hybrid DFT (HSE06) run on Cs2Au2Sb (P-3m1) finished: calculated smallest valence-to-conduction band separation at the same k-point = 2.05 eV
DFT (r2SCAN) run on ordered Cs0.5Na0.5AsO3 (C2) finished: calculated smallest valence-to-conduction band separation at the same k-point = 4.43 eV
hybrid DFT (HSE06) run on BaBiO2Cl (Cmcm) finished: calculated smallest valence-to-conduction band separation at the same k-point = 4.36 eV, crystallographic density D_x = 6.18 g/cm3, energy relative to the most stable decomposition products = -52 meV atom⁻¹ [experiment: band gap = 3.71 eV (powder, UV-vis diffuse reflectance)]
r2SCANh run on BeClF (Pna2_1) finished: calculated smallest valence-to-conduction band separation at the same k-point = 7.66 eV, crystallographic density D_x = 1.93 g/cm3
r2SCAN+U run on NbNi4Li3O8 (C2/m) finished: calculated smallest valence-to-conduction band separation at the same k-point = 2.28 eV
hybrid DFT (HSE06) run on Tl3AgSe2O6 (P-3m1) finished: calculated smallest valence-to-conduction band separation at the same k-point = 4.10 eV
hybrid DFT (HSE06) run on TcAgO4 (I-42m) finished: calculated smallest valence-to-conduction band separation at the same k-point = 2.37 eV
hybrid DFT (HSE06) run on BeP2O4F4 (I-42d) finished: calculated smallest valence-to-conduction band separation at the same k-point = 8.30 eV
r2SCAN+rVV10 run on GdI2Br (C2/m) finished: calculated smallest valence-to-conduction band separation at the same k-point = 2.54 eV
r2SCAN+U+rVV10 run on Mn4NBr5 (I4_1/a) finished: calculated smallest valence-to-conduction band separation at the same k-point = 2.77 eV
hybrid DFT (HSE06) run on Sr-åkermanite (MgSr2Si2O7) (P-42_1m) finished: calculated smallest valence-to-conduction band separation at the same k-point = 6.61 eV, crystallographic density D_x = 3.67 g/cm3, energy relative to the most stable decomposition products = -24 meV atom⁻¹
r2SCAN+rVV10 run on CdCs2I4 (I-42m) finished: calculated smallest valence-to-conduction band separation at the same k-point = 3.48 eV
hybrid DFT (HSE06) run on PbF4 (I4/mmm) finished: calculated smallest valence-to-conduction band separation at the same k-point = 4.27 eV
hybrid DFT (HSE06) run on SrSeO3 (P213) finished: calculated smallest valence-to-conduction band separation at the same k-point = 6.14 eV
r2SCAN+U+rVV10 run on CsNiBr3 (P63/mmc) finished: calculated smallest valence-to-conduction band separation at the same k-point = 2.77 eV
PBE0 run on Na2C2O4 (P-1) finished: calculated smallest valence-to-conduction band separation at the same k-point = 6.28 eV, crystallographic density D_x = 2.27 g/cm3, energy relative to the most stable decomposition products = 26 meV atom⁻¹